Simulation summary

Task: estimate the HSE result for VInSbO6 [C2/c].
Answer: electronic dielectric constant 4.59, refractive index 2.14, birefringence 0.258, normal-incidence reflectivity from ε_∞ 0.132 and high-frequency polarizability α_∞ 13.5 Å³ per formula unit

Q: What does r²SCAN give for Ca2Bi2O2Se3 [C2/m]?
A: The electronic dielectric constant is 9.40, the ionic dielectric constant is 36.5, the refractive index is 3.07, the birefringence is 1.133, the normal-incidence reflectivity from ε_∞ is 0.258 and the high-frequency polarizability α_∞ is 36.5 Å³ per formula unit.

Q: What does r²SCAN give for SrGeTeO6 [P312]?
A: The electronic dielectric constant is 3.22, the ionic dielectric constant is 5.81, the refractive index is 1.79, the birefringence is 0.155, the normal-incidence reflectivity from ε_∞ is 0.081 and the high-frequency polarizability α_∞ is 12.3 Å³ per formula unit.

Task: estimate the HSE result for pyrochlore Mn2Er2O7.
Answer: electronic dielectric constant 6.12, refractive index 2.47, birefringence 0.000, normal-incidence reflectivity from ε_∞ 0.180 and high-frequency polarizability α_∞ 18.0 Å³ per formula unit

Q: What does HSE give for CuNaTe [P4/nmm]?
A: The electronic dielectric constant is 6.85, the refractive index is 2.62, the birefringence is 0.223, the normal-incidence reflectivity from ε_∞ is 0.200 and the high-frequency polarizability α_∞ is 10.7 Å³ per formula unit.

Task: estimate the HSE result for InNaSe2 [R-3m].
Answer: electronic dielectric constant 6.39, refractive index 2.53, birefringence 0.390, normal-incidence reflectivity from ε_∞ 0.187 and high-frequency polarizability α_∞ 14.8 Å³ per formula unit

Task: estimate the r²SCAN+rVV10 and HSE06 result for C12H16F6N2O4V2 [P-1].
Answer: electronic dielectric constant 2.82, refractive index 1.68, birefringence 0.392, normal-incidence reflectivity from ε_∞ 0.064, high-frequency polarizability α_∞ 34.7 Å³ per formula unit and highest LO frequency of the IR-active modes 3505 cm^-1

Task: estimate the r²SCAN result for ZrTe3O8 [Ia-3] (remark: has imaginary modes).
Answer: electronic dielectric constant 4.35, refractive index 2.09, birefringence 0.000, normal-incidence reflectivity from ε_∞ 0.124, high-frequency polarizability α_∞ 23.3 Å³ per formula unit and highest LO frequency of the IR-active modes 816 cm^-1

Task: estimate the r²SCAN and r²SCAN+rVV10 result for SnGe2F8 [C2/m].
Answer: electronic dielectric constant 2.72, ionic dielectric constant 13.0, refractive index 1.65, birefringence 0.114, normal-incidence reflectivity from ε_∞ 0.060 and high-frequency polarizability α_∞ 14.1 Å³ per formula unit

In experiments on La2Si2O7 (phase not stated), the refractive index is 1.752 (at 589 nm, least principal value).
Task: estimate the r²SCAN result for La2Si2O7 [P1].
Answer: electronic dielectric constant 3.42, ionic dielectric constant 9.91, refractive index 1.85, birefringence 0.033, normal-incidence reflectivity from ε_∞ 0.089 and high-frequency polarizability α_∞ 15.7 Å³ per formula unit

Q: What does HSE give for NbAg3Se2S2 [Cmm2]?
A: The electronic dielectric constant is 4.85, the refractive index is 2.20, the birefringence is 0.018, the normal-incidence reflectivity from ε_∞ is 0.141 and the high-frequency polarizability α_∞ is 29.7 Å³ per formula unit.

Task: estimate the r²SCAN result for TiAg3F7 [R3m].
Answer: electronic dielectric constant 3.45, ionic dielectric constant 5.74, refractive index 1.86, birefringence 0.043, normal-incidence reflectivity from ε_∞ 0.090 and high-frequency polarizability α_∞ 15.6 Å³ per formula unit

Q: What does HSE give for silver hexafluorophosphate [Fm-3m]?
A: The electronic dielectric constant is 1.79, the refractive index is 1.34, the birefringence is 0.000, the normal-incidence reflectivity from ε_∞ is 0.021 and the high-frequency polarizability α_∞ is 6.69 Å³ per formula unit.

Task: estimate the HSE result for LuGd7O12 [I212121].
Answer: electronic dielectric constant 3.73, refractive index 1.93, birefringence 0.001, normal-incidence reflectivity from ε_∞ 0.101 and high-frequency polarizability α_∞ 35.3 Å³ per formula unit

Q: What does r²SCAN+U and HSE06 give for MnFeF5·2H2O [Imma]?
A: The electronic dielectric constant is 2.37, the ionic dielectric constant is 4.94, the refractive index is 1.54, the birefringence is 0.042, the normal-incidence reflectivity from ε_∞ is 0.045 and the high-frequency polarizability α_∞ is 10.3 Å³ per formula unit.

Q: What does HSE give for skutterudite Co2Ge3S3?
A: The electronic dielectric constant is 13.2, the refractive index is 3.63, the birefringence is 0.062, the normal-incidence reflectivity from ε_∞ is 0.323 and the high-frequency polarizability α_∞ is 24.5 Å³ per formula unit.

Q: What does HSE give for IrSnGaS2 [Cm]?
A: The electronic dielectric constant is 10.4, the refractive index is 3.23, the birefringence is 0.199, the normal-incidence reflectivity from ε_∞ is 0.278 and the high-frequency polarizability α_∞ is 18.1 Å³ per formula unit.

Q: What does HSE give for Mg7Ba6H26 [Immm]?
A: The electronic dielectric constant is 4.09, the refractive index is 2.02, the birefringence is 0.024, the normal-incidence reflectivity from ε_∞ is 0.114 and the high-frequency polarizability α_∞ is 62.1 Å³ per formula unit.

Q: What does HSE give for NbSbF10 [P-1]?
A: The electronic dielectric constant is 2.11, the refractive index is 1.45, the birefringence is 0.017, the normal-incidence reflectivity from ε_∞ is 0.034 and the high-frequency polarizability α_∞ is 11.0 Å³ per formula unit.

Task: estimate the HSE result for strontium magnesium fluoride [Cmcm].
Answer: electronic dielectric constant 2.04, refractive index 1.43, birefringence 0.026, normal-incidence reflectivity from ε_∞ 0.031 and high-frequency polarizability α_∞ 4.97 Å³ per formula unit

Task: estimate the HSE result for K6CuSi2O8 [P-1].
Answer: electronic dielectric constant 2.46, refractive index 1.57, birefringence 0.099, normal-incidence reflectivity from ε_∞ 0.049 and high-frequency polarizability α_∞ 22.5 Å³ per formula unit

Task: estimate the r²SCAN+U and HSE06 result for NaMnVO4 [Pnma].
Answer: electronic dielectric constant 3.79, ionic dielectric constant 12.1, refractive index 1.95, birefringence 0.075, normal-incidence reflectivity from ε_∞ 0.103 and high-frequency polarizability α_∞ 9.96 Å³ per formula unit

When YF3 (Pnma) is measured, the electronic permittivity is 2.397 (along b, 295 K, polarized infrared reflectance) and the refractive index is 1.46 (at 2500 nm).
Q: What does r²SCAN give for yttrium fluoride [Pm-3m]?
A: The electronic dielectric constant is 1.89, the ionic dielectric constant is 4.14, the refractive index is 1.37, the birefringence is 0.000, the normal-incidence reflectivity from ε_∞ is 0.025 and the high-frequency polarizability α_∞ is 4.50 Å³ per formula unit.

Q: What does r²SCAN and HSE06 give for SnAgTeO6 [C2/c]?
A: The electronic dielectric constant is 4.92, the ionic dielectric constant is 5.72, the refractive index is 2.22, the birefringence is 0.276, the normal-incidence reflectivity from ε_∞ is 0.143 and the high-frequency polarizability α_∞ is 15.8 Å³ per formula unit.

Task: estimate the HSE result for CuCa2NSe [P4/mmm].
Answer: electronic dielectric constant 6.49, refractive index 2.55, birefringence 0.067, normal-incidence reflectivity from ε_∞ 0.190 and high-frequency polarizability α_∞ 14.1 Å³ per formula unit

Q: What does r²SCAN give for Ga5PtLa3O14 [P321] (remark: has imaginary modes)?
A: The electronic dielectric constant is 4.10, the refractive index is 2.02, the birefringence is 0.051, the normal-incidence reflectivity from ε_∞ is 0.115, the high-frequency polarizability α_∞ is 36.9 Å³ per formula unit and the highest LO frequency of the IR-active modes is 759 cm^-1.

Q: What does HSE give for Al2Cu2Ba3F16 [P21]?
A: The electronic dielectric constant is 2.26, the refractive index is 1.50, the birefringence is 0.015, the normal-incidence reflectivity from ε_∞ is 0.040 and the high-frequency polarizability α_∞ is 21.8 Å³ per formula unit.

Task: estimate the HSE result for TeS [P1].
Answer: electronic dielectric constant 10.3, refractive index 3.21, birefringence 0.764, normal-incidence reflectivity from ε_∞ 0.275 and high-frequency polarizability α_∞ 10.3 Å³ per formula unit

Task: estimate the HSE result for BaZnS2 [Pnma].
Answer: electronic dielectric constant 5.06, refractive index 2.25, birefringence 0.056, normal-incidence reflectivity from ε_∞ 0.148 and high-frequency polarizability α_∞ 13.4 Å³ per formula unit

Q: What does r²SCAN and HSE06 give for alpha-gadolinium metaborate?
A: The electronic dielectric constant is 3.08, the ionic dielectric constant is 5.84, the refractive index is 1.76, the birefringence is 0.087, the normal-incidence reflectivity from ε_∞ is 0.075 and the high-frequency polarizability α_∞ is 9.58 Å³ per formula unit.

Task: estimate the HSE result for LaAs3O9 [C2221].
Answer: electronic dielectric constant 2.87, refractive index 1.69, birefringence 0.072, normal-incidence reflectivity from ε_∞ 0.066 and high-frequency polarizability α_∞ 18.5 Å³ per formula unit

Q: What does r²SCAN give for cubic double perovskite GaSr2SbO6 (remark: has imaginary modes)?
A: The electronic dielectric constant is 3.93, the refractive index is 1.98, the birefringence is 0.000, the normal-incidence reflectivity from ε_∞ is 0.109, the high-frequency polarizability α_∞ is 14.4 Å³ per formula unit and the highest LO frequency of the IR-active modes is 778 cm^-1.